At the vdW-DF-cx level, EuIr₂Si₂ in I4/mmm shows a P-wave velocity of 5.02 km/s, a transverse elastic wave velocity of 2.97 km/s and a ΘD of 382 K. Experimentally, EuIr2Si2 (I4/mmm) has a Debye temperature of 270 K (single crystal, calorimetric, low-temperature specific heat).
At the r2SCAN+D4 level, O'3-NaNiO₂ in C2/m shows a C33 of 218 GPa, a C44 of 74.8 GPa and a C66 of 89.6 GPa.
At the r2SCAN meta-GGA level, CsBa₂SnS₄Cl in P2₁/c shows a cell volume per atom of 31.5 Å^3/atom. Experiment gives CsBa2SnS4Cl (P21/c) a volume of 30.44 Å³/atom (153 K, diffraction).
According to HSEsol, tetragonal BiOI has a calculated Eg^dir of 2.66 eV. Experimentally, it has a smallest direct gap of 1.94 eV (298 K, optical absorption).